Simulation summary

[r2SCAN0] YAu2 in I4/mmm, tetragonal: a-axis lattice constant = 3.714 Å, lattice parameter c = 9.000 Å [lab value: a = 3.691, c = 8.959 Å (MoSi2 type)]
[revPBE+D3] B2 ScAu: a-axis lattice constant = 3.339 Å [lab value: a = 3.369 Å (experimental lattice constant quoted from earlier work)]
[r2SCAN+rVV10] SrB4O7 in Pmn21, orthorhombic: a-axis lattice constant = 10.679 Å, unit cell dimension b = 4.416 Å, lattice parameter c = 4.226 Å [lab value: a = 10.711, b = 4.427, c = 4.235 Å (diffraction, on the paper's own axes)]
[MS2] α-Na3AlF6: a-axis lattice constant = 5.368 Å, unit cell dimension b = 5.587 Å, lattice parameter c = 9.393 Å, β = 124.63 degrees [lab value: a = 5.414 Å (monoclinic alpha phase, 295 K, P21/n setting, diffraction, on the paper's own axes)]
[r2SCAN+rVV10] Be3Al2Si6O18 in P6/mcc, hexagonal: a-axis lattice constant = 9.204 Å, lattice parameter c = 9.201 Å [lab value: a = 9.227, c = 9.218 Å (beryl)]
[rVV10] Ti2GeC MAX phase in P63/mmc, hexagonal: a-axis lattice constant = 3.111 Å, lattice parameter c = 13.024 Å [lab value: a = 3.078 Å (powder)]
[r2SCAN+rVV10] A15 V3Si: a-axis lattice constant = 4.668 Å [lab value: a = 4.725 Å (cubic)]
[HSE06+D3] langasite-type Sr3Ga3TaSi2O14: a-axis lattice constant = 8.235 Å, lattice parameter c = 5.047 Å [lab value: a = 8.293, c = 5.078 Å (diffraction)]
[LAK] Tl3TaS4 in I-43m: a-axis lattice constant = 7.927 Å [lab value: a = 7.67 Å (diffraction)]
[r2SCAN+rVV10] chalcopyrite MgSiP2 in I-42d, tetragonal: a-axis lattice constant = 5.715 Å, lattice parameter c = 10.152 Å [lab value: a = 5.721 Å (chalcopyrite, 298 K)]
[HSE06+D3] Na2W2O7 in Cmce (remark: D3 may have made this false): a-axis lattice constant = 7.176 Å, unit cell dimension b = 11.751 Å, lattice parameter c = 14.572 Å [lab value: a = 7.216, b = 11.899, c = 14.716 Å (diffraction, on the paper's own axes)]
[DFT-r2SCAN] CsB3O5 in P212121, orthorhombic: a-axis lattice constant = 6.237 Å, unit cell dimension b = 8.533 Å, lattice parameter c = 9.255 Å [lab value: a = 6.18, b = 8.48, c = 9.17 Å (diffraction, on the paper's own axes)]
[r2SCANh] antifluorite K2Te: a-axis lattice constant = 8.179 Å [lab value: a = 8.148 Å (C1)]
[HSE06+D3] covellite CuS in P63/mmc, hexagonal: a-axis lattice constant = 3.750 Å, lattice parameter c = 16.117 Å [lab value: a = 3.802, c = 16.43 Å (covellite)]
[HSE06+D3] NaBa2Cu3S5 in C2/m, monoclinic: a-axis lattice constant = 16.245 Å, unit cell dimension b = 5.415 Å, lattice parameter c = 10.205 Å, β = 98.48 degrees
[optB86b-vdW] LiSrAl3N4 in P-1, triclinic: a-axis lattice constant = 5.852 Å, unit cell dimension b = 7.488 Å, lattice parameter c = 9.942 Å, lattice angle α = 83.60 degrees, β = 76.83 degrees, γ = 79.57 degrees